ErNiSn (Pnma): theory against experiment

Volume. In the lab it is 19.88 Å³/atom (diffraction). Calculations give 19.67 Å³/atom with DFT-r2SCAN and 19.98 Å³/atom with DFT-PBE.